Computed values

1. Mn6SiBC2 (space group C2/m): r²SCAN atomic volume 10 A^3/atom
2. monoclinic silver(II) oxide: GGA-PBE bulk modulus 57 GPa
3. orthorhombic Nb3LiO6 (space group No. 71): r2SCAN+D4 net magnetic moment μ 0.0 μ_B/atom
4. ScGaO3 (space group R-3): GGA-PBE atomic volume 11 A^3/atom
5. monoclinic BiNa3O4 (space group No. 12): r²SCAN bulk modulus 72 GPa
6. orthorhombic CrLaOSe2 (space group No. 62): GGA-PBE theoretical density 6.18 g/cm^3, E_compound − E_competing phases -20 meV atom⁻¹, E_coh per atom 5.18 eV atom⁻¹
7. orthorhombic ordered Cs0.75Rb0.25Pb (space group No. 31): an optimally tuned hybrid (PBE-based) tuned short-range Hartree–Fock exchange fraction 24.9 %, spread of the Wannier function used for tuning 8.83 Å²
8. double perovskite MoMgBa2O6: PBEsol, harmonic lowest non-acoustic phonon frequency at Γ using the PBEsol functional (negative values denote imaginary modes) 116 1/cm, highest zone-centre vibrational frequency in PBEsol neglecting LO–TO splitting 776 1/cm, lowest cell-doubling zone-boundary phonon frequency from PBEsol (imaginary frequencies given as negative) 83 1/cm, GGA-PBEsol frequency of the leading phonon instability (negative, 0 if absent) 0 1/cm, maximum phonon frequency (PBEsol) 776 1/cm, centroid of the PBEsol phonon density of states 317 1/cm; vs measured: highest zone-centre phonon 779 cm⁻¹ (powder, Raman)
9. monoclinic NaSbTeSe (space group No. 8): HSE06+D3 calculated energy gap 0.4 eV
10. hexagonal ReZrSi (space group No. 189): GGA-PBE theoretical density 10.45 g/cm^3, E_coh per atom 6.97 eV atom⁻¹, DOS at EF 0.27 per eV per atom
11. tetragonal germanium dioxide (GeO2) (space group No. 82): r²SCAN theoretical density 2.56 g/cm^3, E_compound − E_competing phases 117 meV atom⁻¹, E_coh per atom 4.89 eV atom⁻¹; vs measured: GeO2 (phase not stated): density 4.228 g/cm³ (given as specific gravity); GeO2 (rutile, P42/mnm): cohesive energy 340.9 kcal/mol
12. Tm4Ag9In3 (space group Pm-3m): GGA-PBE (remark: 4f moments left out) net magnetic moment μ 0.0 μ_B/atom
13. tetragonal Os3Ni4Ta5 (space group No. 123): r²SCAN bulk modulus 276 GPa
14. tetragonal FeMnSe2 (space group No. 115): HSE calculated energy gap 2.6 eV
15. triclinic V3Li5Te7O30 (space group No. 1): r²SCAN theoretical density 4.65 g/cm^3, E_compound − E_competing phases 37 meV atom⁻¹, E_coh per atom 4.29 eV atom⁻¹
16. orthorhombic CrMn2Rb2S4 (space group No. 46): r²SCAN atomic volume 24 A^3/atom
17. triclinic SO3I2Cl (space group No. 2): HSE06+D3 atomic volume 23 A^3/atom
18. tetragonal SrLi2SiS4 (space group No. 121): HSE calculated energy gap 3.8 eV; vs measured: band gap 3.94 eV (powder, 295 K, diffuse reflectance)
19. tetragonal AuAgI2 (space group No. 122): HSE calculated energy gap 1.5 eV
20. Ca3La2Sb3As (space group P63/mcm): r²SCAN atomic volume 32 A^3/atom
21. cubic Ag4GdK (space group No. 216): r²SCAN atomic volume 23 A^3/atom
22. rhombohedral Os3FeY2 (space group No. 166): r²SCAN theoretical density 12.68 g/cm^3, E_compound − E_competing phases 3 meV atom⁻¹, E_coh per atom 6.49 eV atom⁻¹, DOS at EF 0.72 per eV per atom
23. orthorhombic lithium metatitanate (Li2TiO3) (space group No. 36): r²SCAN theoretical density 2.76 g/cm^3, E_coh per atom 5.53 eV atom⁻¹; vs measured: Li2TiO3 (C2/c): density 3.42 g/cm³
24. SrCaF4 (space group R-3m): r²SCAN calculated energy gap 7.6 eV